Crystal  Symmetry  Case  Theory  Remark  Volume per atom [Å³/atom]  observed
MoC2  P6222  -  DFT-PBE  -  8.8  -
tetragonal BaTiV2O8  I-4m2  under an applied pressure of 6 GPa  DFT (LDA)  -  12.5  -
simple cubic Bi  -  -  SCAN  -  33.6  Bi (R-3m): volume 35.38 Å³/atom (diffraction)
AuBe5-type ZrNi5  -  -0.8% isotropic strain within the (111) plane  DFT-PBE  -  12.4  -
rhombohedral ScBiFe2O6  R3  -  PBE+U  -  12.0  -
rhombohedral Fe5NiO8  R-3m  +0.75% isotropic strain within the (10-10) plane  CHGNet 0.3.0 (machine-learned potential)  not the ground state  11.2  -
D03 Fe3Al  -  -  PET-OMat-S (machine-learned potential)  -  11.7  -
orthorhombic YNbO4  Cmmm  -  DFT-PBE  -  13.5  YNbO4 (C2/c): volume 12.22 Å³/atom (diffraction)
orthorhombic CoNiB  Fmmm  -  DFT-PBEsol  -  8.4  -
rhombohedral Cu3TeS3Cl  R3m  -  DFT (r2SCAN)  -  20.1  volume 20.34 Å³/atom (293 K, diffraction)
monoclinic Ga2AlBAs4  Pm  under an applied pressure of 3 GPa  GFN1-xTB (tight binding)  -  19.6  -
In2O3  Pbcn  -  CHGNet 0.3.0+D3(BJ) (machine-learned potential)  -  12.6  In2O3 (R-3c): volume 12.61 Å³/atom (diffraction)
monoclinic ScGa2AlO6  Cm  under an applied pressure of 5 GPa  DFT-PBE  -  10.4  -
tetragonal HfTiO4  I-4m2  under an applied pressure of 2.5 GPa  DFT-PBEsol  -  12.4  -
trigonal SiSSe  P3m1  -  PET-OMat-S+D3(BJ) (machine-learned potential)  -  19.8  -
orthorhombic CSi2  Imm2  -  GFN1-xTB (tight binding)  -  14.3  -